Simulation summary

We ran HSE06 on Zn2HgMgTeSe3 [No. 8] ((001) in-plane biaxial strain of +3%, no out-of-plane cell relaxation) and found that its mean distance to the closest neighbouring atom is 2.592 Å, its minimum first-shell coordination distance d_min of Mg is 2.619 Å and its longest Mg bond length in the first coordination shell is 2.816 Å.
We ran PBEsol on Pt4ZrHfSc2La2 [No. 21] ([100]–[001] shear strain: +2.25%) and found that its calculated electronic band gap is 0.00 eV.
We ran PBEsol on PdNi5 [C2/m] and found that its magnetization M is 0.59 μ_B/atom.
We ran r²SCAN on CaCu2GeTe4 [No. 121] and found that its average volume per atom is 30.4 Å³ per atom.
When Ti7HfB4N4 [No. 8] (in the HfSn7B4N4 lattice) is calculated with r²SCAN (remark: doubtful: a control may not isolate what it is meant to, or may not be quite as described), the mean distance to the closest neighbouring atom is 2.022 Å and the avg. 1NN shell distance (Ti site) is 2.222 Å.
We ran r²SCAN on Pd2CaSiP [No. 107] (-1% strain applied along the [100] axis) and found that its lattice parameter c is 9.954 Å, its density ρ is 6.134 g/cm³, its mean distance to the closest neighbouring atom is 2.487 Å, its minimum first-shell coordination distance d_min of Si is 2.232 Å, its longest Si bond length in the first coordination shell is 2.445 Å and its average transverse strain is 0.283 %.
When MgCdS2 [P3m1] is calculated with PBEsol, the ΔE relative to the Pmc21 configuration is 2.836 meV atom⁻¹.
We ran PBEsol on ReV [No. 11] ([010]–[100] shear strain: +4.5%) and found that its N(E) within ~0.2 eV of EF is 0.604 states/eV per atom, its avg. Fermi velocity vF is 5.220 10⁵ m/s, its E_strain is 12.93 meV atom⁻¹ and its shear component of the stress tensor is 6.742 GPa.
We ran PBEsol on ZrMn2CSi [No. 63] (antiferromagnetic order between adjacent (100) planes) and found that its calculated electronic band gap is 0.00 eV.
We ran r²SCAN on Cu2DySi2 [No. 139] (remark: doubtful: it includes the strain energy of another functional's geometry) and found that its E_form is -0.61 eV per atom.
When Al6BP7 [R3m] is calculated with PET-OMat-S (machine-learned potential), the polycrystalline shear modulus in the Voigt-Reuss-Hill approximation is 47.87 GPa, the polycrystalline Young's modulus (Hill) is 121.3 GPa, the C11 is 151.0 GPa, the C12 is 54.93 GPa, the C13 is 46.46 GPa and the C33 is 187.5 GPa.
We ran HSE06 on Pd2EuSi2 [No. 129] and found that its average volume per atom is 18.1 Å³ per atom.
We ran mTASK on NbTaSe [No. 99] (ordered P4mm structure with 54% unlike-atom pairs) and found that its N(E) within ~0.4 eV of EF is 0.477 states/eV per atom.
When TaNb4TiC3 [Cm] is calculated with PBEsol, the average volume per atom is 13.6 Å³ per atom.
We ran r²SCAN on BiLa4As2Te [No. 74] and found that its average volume per atom is 32.6 Å³ per atom.
When Cu2AuNi3 [No. 191] is calculated with PBEsol, the average volume per atom is 13.7 Å³ per atom.
We ran r2SCAN+D3(BJ) on C12H12Cl4N2Pd [P-1] and found that its me* is 1.02 m0.
We ran HSE06+D3 on C9H7N3OSe [No. 2] and found that its calculated electronic band gap is 2.99 eV.
We ran TM on Cu2Co3 [No. 166] and found that its calculated electronic band gap is 0.00 eV.
When PtPdTe3Se [P3m1] is calculated with LDA, the N(E) within ~0.2 eV of EF is 0.471 states/eV per atom.
We ran M06-SX on C6H5NO2 [No. 2] (under an applied pressure of 0.5 GPa) and found that its calculated direct band gap is 4.855 eV.
We ran HSEsol on Nb6C [No. 162] (in the Zr6C lattice) and found that its calculated electronic band gap is 0.00 eV.
When MoZrHf2N2 [No. 38] is calculated with HSE06, the E_form is -1.03 eV per atom.
When half-Heusler NiErSb is calculated with PBEsol+U+SOC, the maximum local spin moment is 2.848 μ_B and the maximum absolute site-resolved orbital moment m_orb is 3.203 μ_B.
When RhYLiSb [No. 216] is calculated with r²SCAN, the calculated direct band gap is 1.158 eV.
We ran r2SCAN+D3(BJ) on C16H12N2O8PtS4 [P-1] and found that its lattice parameter a is 7.668 Å, its unit cell dimension b is 8.079 Å, its lattice parameter c is 8.803 Å, its density ρ is 2.372 g/cm³, its mean distance to the closest neighbouring atom is 1.215 Å and its minimum first-shell coordination distance d_min of Pt is 2.297 Å. In the lab, it shows a = 7.701, b = 8.451, c = 8.682 Å (173 K, X-ray diffraction, on the paper's own axes).
We ran PBEsol on Pt3Y [No. 221] (in the YSn3 lattice) and found that its N(E) within ~0.2 eV of EF is 1.079 states/eV per atom.
We ran PBEsol+DMFT on ZrNbW4Cr2N4 [I4mm] and found that its largest long-lived d-shell local moment in the paramagnetic state is 0.092 μ_B, its largest equal-time local magnetic moment of any d shell is 1.808 μ_B and its quasiparticle mass renormalization is 1.056.
We ran vdW-DF on W2NbS6 [No. 8] (remark: doubtful: the average over energy may be far from the value at the Fermi level itself, and can even change the other way) and found that its N(E) within ~0.2 eV of EF is 0.326 states/eV per atom.
When Al6Ga2Mn [No. 189] (ordered P-62m structure with 67% unlike-atom pairs) is calculated with HISS (remark: not the ground state; doubtful), the calculated electronic band gap is 0.00 eV.
We ran r²SCAN on PbCd2S3 [No. 139] and found that its density ρ is 6.489 g/cm³, its mean distance to the closest neighbouring atom is 2.693 Å, its lattice parameter a is 4.034 Å, its lattice parameter c is 16.61 Å and its mean bond length between the Pb site and its 6 nearest neighbours is 2.863 Å.
When Tl2Ba2O5 [No. 46] is calculated with HSE06, the calculated electronic band gap is 0.00 eV.